Computed values

VS₂H [R3m, rhombohedral] / HSE06+D3(BJ) / median optical transition energy E_med 4.499 eV
(100)-oriented AgCl surface [P4₂/mnm, tetragonal], 7.1 Å thick / LDA / surface energy γ 0.11 J/m^2
SnSi₅CGe₅ [Pmm2, orthorhombic], neutral V(Sn) defect, 48-atom supercell, elemental reference states / PBEsol / ΔE_f -0.07 eV
Mg₆ZnIn₂ [P-62m, hexagonal], Cd(Mg) defect (12-fold site), on 1 of 18 sublattice sites / OFR2 / electronic density of states near the Fermi level (within about 0.4 eV) 0.389 states/eV per atom
BaAuSbSe₃ [P2₁/m, monoclinic], P(Sb) defect, on 1 of 4 sublattice sites / r2SCAN / cell length a 8.508 angstrom / lattice constant b 4.102 angstrom / c lattice constant 10.15 angstrom / avg. dopant–NN distance (5 neighbors) 2.719 angstrom / relative change in volume per atom -0.577 %
CaNi₂In₂ [I4/mmm, tetragonal], neutral Ca(Ni) defect, 25-site supercell / r2SCAN / maximum host-atom displacement 0.947 angstrom
Ti₂Ag [I4/mmm, tetragonal] / r2SCAN+SOC (remark: doubtful: it includes the strain energy of another functional's geometry) / formation energy from the elements -0.06 eV per atom; vs measured: formation enthalpy = -6.901 kJ/mol (powder, direct synthesis calorimetry)
InGaAl₄Sb₆ [Pm, monoclinic], Hg(In) defect, on 1 of 4 sublattice sites / mTASK / calculated widest gap in the density of states around E_F 1.308 eV / calculated HOMO-LUMO energy gap ΔE_HL 0.000 eV
ScZnIn₂ [Cmcm, orthorhombic], neutral V(Zn) defect, 32-site supercell / PBEsol / electronic density of states near the Fermi level (within about 0.4 eV) 0.478 states/eV per atom
Hf₃S₃Se₂Te [Cm, monoclinic], sheet, number of layers: 2 / rev-vdW-DF2 (remark: doubtful) / vacuum work function 5.18 eV
(110)-oriented ScBiSe surface [P4/nmm, tetragonal], 10.8 Å thick / r2SCAN / electronic density of states near the Fermi level (within about 0.2 eV) 0.489 states/eV per atom
SrCa2LaIr [P2/m], Rh substituting for Ir, 1 in 6 / r2SCAN / cell length a 5.508 angstrom / lattice constant b 5.798 angstrom / c lattice constant 5.802 angstrom / avg. dopant–NN distance (6 neighbors) 2.863 angstrom / relative change in volume per atom 0.057 %
Mo₃Al₄ [I4/mmm, tetragonal] / MS-PBEl / electronic density of states near the Fermi level (within about 0.4 eV) 0.660 states/eV per atom
ScHfTe₄ [P2/m, monoclinic], Ti(Hf) defect, on 1 of 4 sublattice sites / GAM (remark: doubtful: it includes the strain energy of another functional's geometry) / substitutional energy 0.36 eV
Ca₂Ag₄Al₅ [Fmmm, orthorhombic], Sn(Al) defect (site 3 of 3), on 1 of 15 sublattice sites / r2SCAN / cell length a 5.492 angstrom / lattice constant b 9.495 angstrom / c lattice constant 17.35 angstrom / avg. dopant–NN distance (6 neighbors) 2.766 angstrom / relative change in volume per atom 1.491 %
BeTe [R-3m, rhombohedral], As(Te) defect, on 1 of 26 sublattice sites / HSE06+D3(BJ) (remark: doubtful: it includes the strain energy of another functional's geometry) / substitutional energy 1.26 eV
Pd₇In [Fm-3m, cubic], Hg(In) defect, on 1 of 4 sublattice sites / MS-B86bl / electronic density of states near the Fermi level (within about 0.4 eV) 1.197 states/eV per atom
CoNiIr₂ [P4/mmm, tetragonal] / r2SCAN / electronic density of states near the Fermi level (within about 0.4 eV) 1.066 states/eV per atom / spin polarization near the Fermi level 5.75 % / maximum spin magnetic moment on a single atom 2.159 Bohr magnetons
(100)-oriented Fe₂Co₃Ni₄ surface [C2/m, monoclinic], 10.0 Å thick / HSE06 / electronic density of states near the Fermi level (within about 0.2 eV) 0.205 states/eV per atom / spin polarization near the Fermi level 10.61 % / maximum spin magnetic moment on a single atom 3.341 Bohr magnetons
(010)-oriented HfNb₃C₂N₂ surface [Cm, monoclinic], 4.6 Å thick / r2SCAN+SOC / vacuum work function 3.88 eV
(100)-oriented YRuSn₃ surface [I4mm, tetragonal], 4.7 Å thick / PBEsol (remark: doubtful: the cells may differ in a second way, such as a distortion that only some of them made, so their differences needn't come from the stated change) / surface energy γ 0.84 J/m^2
Pb₂ZrTiO₆ [Cm, monoclinic], H(O) defect (next to 2 Zr), on 1 of 18 sublattice sites / r2SCAN+rVV10 (remark: doubtful: it includes the strain energy of another functional's geometry) / substitutional energy 4.95 eV
Sc₂Ga₈Al [P4/mmm, tetragonal], neutral Al(Ga) defect (site 3 of 3), 44-site supercell / PBEsol / electronic density of states near the Fermi level (within about 0.4 eV) 0.365 states/eV per atom
La₆CoRhC₈ [P-1, triclinic] / MACE-MPA-0 (machine-learned potential) / volume per atom 17.4 Å^3/atom
TaW₃Se₆Te₂ [P3m1, trigonal], Sb(Te) defect (next to 3 Ta), on 1 of 6 sublattice sites / rVV10 / electronic density of states near the Fermi level (within about 0.4 eV) 0.249 states/eV per atom
(110)-oriented Cu₂HgGeS₂Se₂ surface [Fmm2, orthorhombic], 14.0 Å thick / r2SCAN+D3(BJ)-ATM / vacuum work function 5.03 eV
ScPdAg [Cmcm, orthorhombic] / r2SCAN+SOC / formation energy from the elements -0.62 eV per atom
Ba₂Ir₂BGe₂ [C2/m, monoclinic], neutral B(Ir) defect, 28-site supercell / r2SCAN+SOC / electronic density of states near the Fermi level (within about 0.4 eV) 0.309 states/eV per atom
In₂TaNbN₄ [P-6m2, hexagonal] / r2SCAN / electronic density of states near the Fermi level (within about 0.4 eV) 0.057 states/eV per atom
SrAuAg [Pnma, orthorhombic] / HSE06 / calculated band gap E_g 0.00 eV
ZnInGa, (001) film, thickness t ≈ 12 Å (ordered-cell indices), Al substitution at the outermost Ga sites / r2SCAN (remark: doubtful) / vacuum work function 3.83 eV
HfSe₃ [P2₁/m, monoclinic], Si(Se) defect (site 1 of 3), doped with 4.17% silicon / rVV10 / electronic density of states near the Fermi level (within about 0.4 eV) 0.154 states/eV per atom